When 19H-SiC in P3m1 (-1.5% biaxial strain in the (0001) plane) is calculated with PET-MAD-S 1.6+D3(BJ) (machine-learned potential), the cell volume per atom is 10.0 Å^3/atom. Measurements on unstrained SiC (P3m1) find a volume of 10.34 Å³/atom (diffraction).

When GeSiN₂O in P2₁ (-1% biaxial strain in the (100) plane) is calculated with DFT-LDA, the cell volume per atom is 12.5 Å^3/atom.

When In4PAs3 in P-43m (+1.6% uniaxial strain along [111]) is calculated with DFT-LDA, the cell volume per atom is 27.4 Å^3/atom.

We ran rigid-ion Morse (force field) on Ti3GeO8 in Immm and found that its cell volume per atom is 10.2 Å^3/atom.

We ran GGA-PBEsol on BaGa₂ in P4/nmm and found that its cell volume per atom is 26.9 Å^3/atom.

We ran GGA-PBEsol on CsCl-type YRh (-1.5% uniaxial strain along [001]) and found that its cell volume per atom is 19.3 Å^3/atom. Experimentally, unstrained YRh (Pm-3m) has a volume of 19.77 Å³/atom (diffraction).

We ran GGA-PBE on tetragonal PbTiO3 in P4mm and found that its cell volume per atom is 14.1 Å^3/atom. In the lab, it shows a volume of 12.62 Å³/atom (298 K, diffraction).

We ran GGA-PBEsol on LiNi2Si in P63/mmc and found that its cell volume per atom is 11.9 Å^3/atom.

When Sr₂CaHf₃O₉ in P4/mmm is calculated with r²SCAN, the cell volume per atom is 13.8 Å^3/atom.

When ordered In₀.₅Ga₀.₅Se in Pmn2₁ is calculated with PET-OMAD-S (machine-learned potential), the cell volume per atom is 24.1 Å^3/atom.

We ran GFN1-xTB (tight binding) on ordered Sn₀.₅Ge₀.₅ in P3m1 (+1.2% biaxial strain in the (0001) plane) and found that its cell volume per atom is 29.0 Å^3/atom.

When gallium nitride (GaN) in P6₃/mmc (started as P63/mmc) is calculated with PET-OMAD-S (machine-learned potential), the cell volume per atom is 11.2 Å^3/atom. Experimentally, GaN (P63mc) has a volume of 11.52 Å³/atom (diffraction).

We ran r²SCAN on TiRuO₃ in R3c (+2% uniaxial strain along [0001]) and found that its cell volume per atom is 10.3 Å^3/atom.

When ordered PbGe₀.₅Si₀.₅ in C2/m is calculated with PET-OMat-S (machine-learned potential), the cell volume per atom is 29.5 Å^3/atom.

When L10 iron palladium (at 2.5 GPa) is calculated with GGA-PBE, the cell volume per atom is 13.7 Å^3/atom.

We ran r²SCAN on ZnBC in P-6m2 and found that its cell volume per atom is 10.7 Å^3/atom.

We ran r2SCAN+D3(BJ) on zinc iodide (ZnI₂) in P4₂/nmc and found that its cell volume per atom is 36.1 Å^3/atom.

We ran MACE-MPA-0 (machine-learned potential) on Ta₄TiNbC₂N₄ in P3m1 and found that its cell volume per atom is 10.9 Å^3/atom.

We ran SevenNet-l3i5 (machine-learned potential) on Gd₂AuSn₄ in P-4m2 and found that its cell volume per atom is 27.2 Å^3/atom.

We ran PBE+D3(BJ) on Si2CGe in P-4m2 (-1% biaxial strain in the (001) plane) and found that its cell volume per atom is 14.7 Å^3/atom.

We ran GGA-PBEsol on Ag₅Ti₂F₁₃ in C2/m and found that its cell volume per atom is 13.4 Å^3/atom.

When diplatinum silicide (Pt₂Si) in Pnma is calculated with PET-OMat-S (machine-learned potential), the cell volume per atom is 15.0 Å^3/atom. Experimentally, Pt2Si (I4/mmm) has a volume of 15.49 Å³/atom (diffraction).

When AgBiTeCl₂ in Cmcm is calculated with rev-vdW-DF2, the cell volume per atom is 28.1 Å^3/atom.

When fluorite-type Al₂Cu (at 20 GPa) is calculated with GGA-PBEsol, the cell volume per atom is 13.6 Å^3/atom. In the lab, Al2Cu (I4/mcm) at ambient pressure shows a volume of 14.96 Å³/atom (diffraction).

We ran PET-OMat-S+D3(BJ) (machine-learned potential) on BaCaTi₂O₆ in Fm-3m (-2.4% biaxial strain in the (001) plane) and found that its cell volume per atom is 11.8 Å^3/atom.

When CsCl-type LaZn in Pm-3m is calculated with RPBE, the cell volume per atom is 27.7 Å^3/atom. Experiment gives it a volume of 26.37 Å³/atom (diffraction).

When ZrOs2 in P63/mmc (-1.2% biaxial strain in the (0001) plane) is calculated with PET-MAD-S 1.6 (machine-learned potential), the cell volume per atom is 16.5 Å^3/atom. Experimentally, unstrained ZrOs2 (P63/mmc) has a volume of 16.57 Å³/atom (diffraction).

We ran PET-OMat-S (machine-learned potential) on TiTaGe₂Si₂ in C2 and found that its cell volume per atom is 15.4 Å^3/atom.

When galena (PbS) in Fm-3m (+1.5% uniaxial strain along [001]) is calculated with GGA-PBE, the cell volume per atom is 27.7 Å^3/atom. As measured, unstrained PbS (Fm-3m) has a volume of 25.86 Å³/atom (120 K, diffraction).

When SnGeSi₂O₈ in P1 (+1.2% biaxial strain in the (001) plane) is calculated with PW91, the cell volume per atom is 15.1 Å^3/atom.

When Ta₂Sb in P6₃/mmc is calculated with MACE-MPA-0 (machine-learned potential), the cell volume per atom is 19.0 Å^3/atom.

We ran GGA-PBEsol on TiPtNi₂Si₄ in Pm and found that its cell volume per atom is 13.9 Å^3/atom.